Calculated properties

Task: estimate the HSE06@PBE result for 3C-SiC (ε = +3% along [110], all other strain components zero).
Answer: theoretical smallest direct gap 5.425 eV
When unstrained SiC (3C, F-43m) is measured, the smallest direct gap is 6.0 eV (298 K).

Task: estimate the DFT-r2SCAN result for the gallium aluminum oxide GaAlO3 (R32, rhombohedral).
Answer: volume 9 Å³/atom

Q: What does DFT-PBE give for the neodymium iron antimonide Nd3Fe3Sb7 (P63/m, hexagonal)?
A: The volume is 25 Å³/atom.

Task: estimate the DFT (LDA) result for Al2AsSb (P3m1, trigonal) (uniaxial [1-100] strain of +1%).
Answer: volume 26 Å³/atom

Task: estimate the DFT-r2SCAN result for the Co-Ni-Pd compound CoNi2Pd (P3m1, trigonal).
Answer: density of states within about 0.2 eV of the Fermi level 1.225 states/eV per atom, mean Fermi velocity 2.840 10⁵ m/s, spin polarisation near the Fermi level -77.03 % and largest spin moment on one atom 2.034 μB

Q: What does DFT-PBE give for LuNiCuAs (I41/amd)?
A: The largest spin moment on one atom is 0.000 μB.

Task: estimate the LAK result for the ruthenium cobalt silicide RuCoSi4 (R-3m, rhombohedral) (pressure: 2.5 GPa).
Answer: density of states within about 0.2 eV of the Fermi level 0.325 states/eV per atom

Q: What does DFT-PBEsol give for Cu3Cd3P4 (P-43m)?
A: The volume is 18 Å³/atom.

Q: What does DFT-PBE give for chalcopyrite CuGaS2 (I-42d)?
A: The mean electron effective mass is 0.11 m_e.
When it is measured, the electron mass is 0.13 m_e (phase-shift-difference).

Task: estimate the DFT-PBE result for AlC (P63/mmc) (remark: without LO-TO splitting).
Answer: highest zone-center phonon frequency 653 cm-1

Q: What does SevenNet-0+D3(BJ) (machine-learned potential) give for the lanthanum lithium gallium oxide La4LiGaO8 (C2/m, monoclinic)?
A: The lowest optical phonon at the zone centre (negative if imaginary) is 29.81 cm⁻¹.

Task: estimate the MACE-MPA-0 (machine-learned potential) result for the strontium titanium molybdenum oxide Sr2TiMoO6 (I4/m, tetragonal) (+1% isotropic strain within the (110) plane).
Answer: volume 13 Å³/atom

Task: estimate the PET-OMat-S (machine-learned potential) result for TaSiC2 (P3m1).
Answer: formation energy 0.0 eV/atom

Q: What does DFT-r2SCAN give for CdSnO2 (P4/nmm) (at 4.5 GPa)?
A: The theoretical band gap is 0.0 eV.

Q: What does DFT-r2SCAN give for the sodium tantalum niobium oxide Na2TaNbO6 (Fm-3m, cubic) (pressure: 12 GPa)?
A: The enthalpy relative to the Pmm2 structure is 2.56 meV/atom.

Task: estimate the SCAN result for SnSeS (Imma, orthorhombic).
Answer: volume 25 Å³/atom

Task: estimate the LAK result for the titanium molybdenum nitride Ti2MoN3 (I4/mmm, tetragonal).
Answer: volume 10 Å³/atom

Q: What does MACE-MPA-0 (machine-learned potential) give for the iron cobalt nitride Fe2Co2N (P4/mmm, tetragonal) (+0.8% isotropic strain within the (001) plane)?
A: The energy relative to the unstrained cell is 1.271 meV/atom and the mean in-plane stress, positive in tension is 2.412 GPa.

Task: estimate the PET-MAD-S 1.6 (machine-learned potential) result for the hafnium nitride Hf3N4 (I-43d, cubic).
Answer: formation energy -1.7 eV/atom

Task: estimate the PET-OMat-S (machine-learned potential) result for GaInPAs (R3m, rhombohedral) (+1% isotropic strain within the (0001) plane).
Answer: energy relative to the unstrained cell 2.078 meV/atom and mean in-plane stress, positive in tension 1.303 GPa

Task: estimate the DFT-PBE result for the tungsten oxide WO3 (Cmcm, orthorhombic).
Answer: volume 14 Å³/atom
As measured, WO3 (P21/c) has a volume of 13.24 Å³/atom (diffraction).

Q: What does GW (G0W0@PBE) give for α-LiAlO2 (R-3m) (at 6 GPa)?
A: The theoretical smallest direct gap is 9.524 eV.

Q: What does PBE+D3(BJ) give for W3MoS8 (Imm2) (-0.8% biaxial strain in the (010) plane)?
A: The hole mass (harmonic mean over directions) is 0.688 m_e, the energy relative to the unstrained cell is 2.255 meV/atom and the mean in-plane stress, positive in tension is -2.457 GPa.

Task: estimate the DFT-PBE result for the Ti-Cu compound TiCu (P4/mmm, tetragonal).
Answer: mean Fermi velocity 2.991 10⁵ m/s, largest spin moment on one atom 0.616 μB and energy relative to the C2/m structure -94.68 meV/atom

Task: estimate the SevenNet-0 (machine-learned potential) result for Sn2GeSiO8 (C2, monoclinic).
Answer: formation energy -1.8 eV/atom

Task: estimate the DFT-PBE result for CsCl-type TiCo.
Answer: density of states within about 0.2 eV of the Fermi level 1.455 states/eV per atom, mean Fermi velocity 2.991 10⁵ m/s and largest spin moment on one atom 0.000 μB

Q: What does DFT-r2SCAN give for the scandium niobium hydride ScNbH2 (Pmmm, orthorhombic) (ε = +2.4% along [100], all other strain components zero)?
A: The density of states within about 0.2 eV of the Fermi level is 0.393 states/eV per atom, the energy relative to the unstrained cell is 4.805 meV/atom and the uniaxial stress, positive in tension is 5.593 GPa.

Task: estimate the DFT-HSE06 result for a nanosheet of Fe2AsI (in-plane uniaxial ε = +1%, ⊥ shortest lattice translation, other dimensions kept constant).
Answer: largest spin moment on one atom 3.228 μB

Q: What does PET-MAD-S 1.6 (machine-learned potential) give for V2Ti2CN3 (Pmm2)?
A: The lowest optical phonon at the zone centre (negative if imaginary) is -119.3 cm⁻¹.

Task: estimate the PBE+D3(BJ) result for ReMo3S6Se2 (P3m1, trigonal) (sheared by +3% between the [1-100] and [11-20] axes).
Answer: density of states within about 0.4 eV of the Fermi level 0.219 states/eV per atom, energy relative to the unstrained cell 3.934 meV/atom and shear stress 2.396 GPa

Q: What does DFT-HSE06 give for ZnMgNF (P-6m2, hexagonal)?
A: The theoretical smallest direct gap is 1.060 eV.

Task: estimate the r²SCAN0 result for tetragonal TiPbO3.
Answer: theoretical smallest direct gap 4.915 eV